With MACE-MPA-0+D3(BJ) (machine-learned potential), we obtain for antifluorite Na2S (Fm-3m) a volume of 22.5 Å³/atom. Measurements on it find a volume of 23.39 Å³/atom (diffraction).
Calculations on MoTi (C2/m) with DFT-LDA yield a volume of 15.2 Å³/atom.
Calculations on Al2In3P5 (Cm) with MACE-MPA-0+D3(BJ) (machine-learned potential) yield a volume of 23.5 Å³/atom.
With GGA-PBEsol, we obtain for B2 FeRh (Pm-3m) a volume of 13.2 Å³/atom. As measured, it has a volume of 13.41 Å³/atom (diffraction).
With GGA-PBEsol, we obtain for Al3AuLa (I4mm) a volume of 20.5 Å³/atom.
With r²SCAN, we obtain for Ti (P6/mmm) a volume of 17.0 Å³/atom. As measured, Ti (P63/mmc) has a volume of 17.64 Å³/atom (diffraction).
Calculations on CoWP (Pnma) with MACE-MPA-0 (machine-learned potential) yield a volume of 12.0 Å³/atom.
With PET-MAD-S 1.6 (machine-learned potential), we obtain for As3Ga2In2Sb (Pm) a volume of 27.0 Å³/atom.
Calculations on FeNi (R-3m) with EAM (force field) yield a volume of 11.3 Å³/atom. In experiments on FeNi (P4/mmm), the volume is 11.49 Å³/atom (diffraction).
Calculations on C2HfTa (P4/mmm) with GGA-PBE yield a volume of 11.8 Å³/atom.
Calculations on AsNNb2 (Pc) with GGA-PBE yield a volume of 15.5 Å³/atom.
With r²SCAN, we obtain for CuLi2MoO8W (P1) a volume of 10.7 Å³/atom.